DFT results

In the lab, LaCoGe3 (I4mm) shows a = 4.35, c = 9.868 Å (diffraction). At the vdW-DF3-opt2 level, tetragonal LaCoGe₃ (space group I4mm) shows a unit-cell parameter a of 4.341 angstrom and a c lattice constant of 9.842 angstrom. As measured, Cs4Ge(P2Se6)2 (Pca21) has a volume of 32.01 Å³/atom (293 K, diffraction). At the vdW-DF3-opt2 level, orthorhombic Cs₄Ge(P₂Se₆)₂ (space group Pca2₁) shows a volume of 31.0 Å³ per atom.